DFT results

| Compound | Theory | Polycrystalline shear modulus G [GPa] | Orientation-averaged Young's modulus [GPa] | Orientation-averaged Poisson's ratio | Single-crystal elastic constant C11 [GPa] | Single-crystal elastic constant C12 [GPa] | Single-crystal elastic constant C13 [GPa] | experiment |
|---|---|---|---|---|---|---|---|---|
| skutterudite LaRu4Sb12 | SCAN | 56.9 | 145 | 0.276 | 215 | 54.4 | 54.4 | C11 = 167.6 GPa (single crystal, 77 K, ultrasound) |